Lattice constant a: theory against experiment

CoAsS (P213)
- experiment: 5.58 Å (cobaltite)
- experiment: 5.6 Å (cobaltite, NiSbS type, 298 K, X-ray diffraction)
- experiment: 5.61 Å (cobaltite)
- experiment: 5.56 Å (F0_1 (cobaltite/ullmannite group, listed as F1))
- calculated, hybrid DFT (HSE06): 5.535 Å
- calculated, DFT (r2SCAN): 5.557 Å
- calculated, DFT-PBEsol: 5.498 Å

spinel Y2CdSe4 (Fd-3m)
- experiment: 11.65 Å (spinel)
- experiment: 11.66 Å (experimental value from ICSD)
- calculated, DFT (r2SCAN): 11.73 Å
- calculated, DFT-PBE: 11.8 Å
- calculated, DFT-PBEsol: 11.62 Å

ε-GaSe
- experiment: 3.75 Å (ε)
- calculated, r²SCAN+rVV10: 3.758 Å
- calculated, r²SCAN+D3(BJ): 3.755 Å
- calculated, PBE+D3(BJ): 3.774 Å

CaBe2N2 (I4/mcm)
- experiment: 5.561 Å (diffraction)
- calculated, DFT (r2SCAN): 5.534 Å
- calculated, DFT-PBEsol: 5.54 Å
- calculated, hybrid DFT (HSE06): 5.524 Å

cubic Ag2WO4
- experiment: 9.35 Å (powder)
- calculated, DFT-PBEsol: 9.269 Å
- calculated, PBE0: 9.428 Å
- calculated, DFT (LDA): 9.119 Å

BiTe (Fm-3m)
- experiment: 6.47 Å (halite, 298 K)
- calculated, DFT-PBE: 6.505 Å
- calculated, DFT (r2SCAN): 6.468 Å
- calculated, DFT-PBEsol: 6.391 Å

U2Co2Al (P4/mbm)
- experiment: 7.091 Å (U3Si2 type)
- calculated, DFT (r2SCAN): 7.052 Å
- calculated, DFT-PBEsol: 6.999 Å

B2 TiOs (Pm-3m)
- experiment: 3.077 Å (B2)
- experiment: 3.081 Å (B2)
- experiment: 3.07 Å (CsCl type)
- calculated, hybrid DFT (HSE06): 3.07 Å
- calculated, DFT-PBEsol: 3.061 Å
- calculated, PBE0: 3.073 Å

Pd5HgSe (P4/mmm)
- experiment: 4.013 Å (powder XRD)
- calculated, DFT (r2SCAN): 4.038 Å

braunite (Mn7SiO12)
- experiment: 9.432 Å (cell quoted from de Villiers)
- experiment: 9.44 Å (braunite)
- calculated, DFT (r2SCAN): 9.448 Å
- calculated, DFT-PBE: 9.53 Å
- calculated, PBE0: 9.436 Å

B2 HfRh
- experiment: 3.227 Å (CsCl type, X-ray diffraction)
- calculated, PBE0: 3.258 Å
- calculated, DFT (LDA): 3.204 Å
- calculated, DFT-PBEsol: 3.229 Å

KAlSiO4 (P31c)
- experiment: 5.16 Å (trigonal kalsilite, stuffed tridymite type, diffraction)
- experiment: 5.157 Å (diffraction)
- experiment: 5.167 Å (P31c kalsilite, single crystal, 298 K, single-crystal XRD)
- calculated, DFT (r2SCAN): 5.151 Å
- calculated, DFT-PBEsol: 5.158 Å

EuCd2P2 (P-3m1)
- experiment: 4.324 Å (powder X-ray diffraction)
- experiment: 4.325 Å (trigonal CaAl2Si2-type, 298 K, XRD)
- calculated, DFT (LDA): 4.235 Å
- calculated, PBE0: 4.341 Å
- calculated, DFT (r2SCAN): 4.332 Å

Cs2LiIrC6N6 (Fm-3m)
- experiment: 10.72 Å (diffraction)
- calculated, DFT-PBEsol: 10.68 Å

CdI2-type FeBr2 (P-3m1)
- experiment: 3.74 Å (CdI2 type)
- calculated, rev-vdW-DF2: 3.674 Å
- calculated, rVV10: 3.747 Å
- calculated, r²SCAN+rVV10: 3.701 Å

Rb2PdI2Br4 (I4/mmm)
- experiment: 8.41 Å (diffraction)
- experiment: 8.409 Å
- calculated, DFT (r2SCAN): 8.403 Å